Calculations on Nd2FeCo17Si8 in Fmmm with DFT-r2SCAN (remark: 4f moments left out) yield a maximum local moment m_max of 2.64 Bohr magnetons, a magnetization of 0.77 T, a magnitude of the spin polarization at the Fermi level of 53 % and a ferromagnetic stabilization energy relative to the lowest competing magnetic order of 8 meV per magnetic atom.

With G0W0 with spin-orbit coupling, we obtain for cesium monoantimonide (CsSb) in P212121 a theoretical band gap E_g of 1.42 eV. When it is measured, the band gap is 0.8 eV.

With r²SCAN+rVV10, we obtain for the Bi24RhSb7S48(101) surface in P1 a specific surface energy of 0.39 J m⁻².

With DFT-r2SCAN, we obtain for TiWSi in Pnma a √⟨v_F²⟩ of 3.85 10⁵ m/s, an ω_p,a of 3.66 eV, a b-axis plasma energy ħω_p of 2.78 eV and an ω_p,c of 3.29 eV.

With DFT-r2SCAN, we obtain for pseudowollastonite-type strontium metagermanate a bulk elastic modulus of 71 GPa. In the lab, SrGeO3 (Pm-3m) shows a bulk modulus of 203 GPa (powder, synchrotron X-ray diffraction at 22-55 GPa).

With HSE06+D3, we obtain for SnSb2Te4 in R-3m a formation energy from the elements of -0.18 eV per atom. When it is measured, the formation enthalpy is -143.6 kJ/mol (powder, 298 K, EMF of concentration cells).

With DFT-r2SCAN, we obtain for the (221) surface of Ca3GeN in Pm-3m a specific surface energy of 0.87 J m⁻².

With HSE06 with spin-orbit coupling, we obtain for SrNi2Sb2 in I4/mmm a HSE06 band gap reduction due to spin-orbit coupling of 0.00 eV.

With r²SCAN+rVV10, we obtain for the ZnBe2Te3(010) surface in Cc a specific surface energy of 0.52 J m⁻².

With r²SCAN+rVV10, we obtain for BaZnBiAs in I4/mmm a formation energy from the elements of -0.79 eV per atom.

Calculations on Zr7Pd16TlGa8 in Fm-3m with DFT-PBEsol yield a bulk elastic modulus of 159 GPa.

Calculations on the Ti3B2(201) surface in P4/mbm with DFT-PBEsol yield a WF of 4.12 eV.

With rev-vdW-DF2, we obtain for NbTe2 in P-6m2 a theoretical density of 7.31 g/cm3, a formation energy ΔE_cp relative to the most competing phases of 21 meV atom⁻¹ and a total DOS at the Fermi energy of 0.95 per eV per atom. In experiments on NbTe2 (C2/m), the density is 7.6 g/cm³.

With DFT-r2SCAN, we obtain for Li7FeTa8O24 in P1 a V/N of 10.4 Å³ per atom.

With HSE06+D3, we obtain for SrSbS2F in P4/nmm a formation energy from the elements of -1.91 eV per atom.

With r²SCAN+rVV10, we obtain for the half-Heusler LiMgP(111) surface in F-43m (remark: may be polar) a specific surface energy of 0.91 J m⁻².